Calculations on defect chalcopyrite HgIn$_2$Te$_4$ with MS2 yield a length of lattice vector a of 6.282 Å and a lattice constant c of 12.479 Å. As measured, HgIn2Te4 (I-4) has a = 6.186, c = 12.37 Å (defect chalcopyrite, 298 K, structure assignment marked uncertain). With BLYP, we obtain for CaCu5-type LaNi$_5$ a length of lattice vector a of 5.099 Å and a lattice constant c of 4.042 Å. In the lab, it shows a = 5.016, c = 3.982 Å (powder, Debye-Scherrer X-ray diffraction). With r2SCAN meta-GGA, we obtain for cubic Cs$_2$AgSbCl$_6$ a length of lattice vector a of 10.716 Å. When it is measured, a = 10.701 Å (powder X-ray diffraction). With DFT (PBEsol), we obtain for Tl$_2$Te (C2/c) a length of lattice vector a of 15.632 Å, a b of 8.885 Å, a lattice constant c of 30.926 Å and a beta of 100.25 °. With DFT (PBE), we obtain for In$_2$BP$_3$O$_{12}$ (P6$_3$/m) a length of lattice vector a of 8.317 Å and a lattice constant c of 7.899 Å. Experiment gives it a = 8.17, c = 7.737 Å (293 K, diffraction). Calculations on LaIn$_3$ (Pm$\bar{3}$m) with MS2 yield a length of lattice vector a of 4.718 Å. Experimentally, it has a = 4.732 Å. Calculations on zinc-blende ZnS (F-43m) with DFT-LDA yield a length of lattice vector a of 5.297 Å. In the lab, ZnS (F-43m) shows a = 5.406 Å (zincblende). With BEEF-vdW, we obtain for GaV4S8 (F-43m) a length of lattice vector a of 9.772 Å. Measurements on GaV4S8 (F-43m) find a = 9.661 Å (300 K, X-ray powder diffraction). With DFT (PBEsol), we obtain for Ba$_2$HgS$_5$ (Pnma) a length of lattice vector a of 12.062 Å, a b of 8.554 Å and a lattice constant c of 8.289 Å. Experiment gives Ba2HgS5 (Pnma) a = 12.19, b = 8.677, c = 8.371 Å (293 K, diffraction, on the paper's own axes). Calculations on rock-salt EuS (Fm-3m) with revPBE yield a length of lattice vector a of 5.922 Å. When EuS (Fm-3m) is measured, a = 5.97 Å (NaCl type, 298 K). Calculations on L12 TaRh$_3$ with BEEF-vdW yield a length of lattice vector a of 3.907 Å. Experimentally, it has a = 3.86 Å (L1_2). Calculations on C15 ZrMo2 (Fd-3m) with HSE06+D3 yield a length of lattice vector a of 7.459 Å. Measurements on it find a = 7.548 Å (diffraction).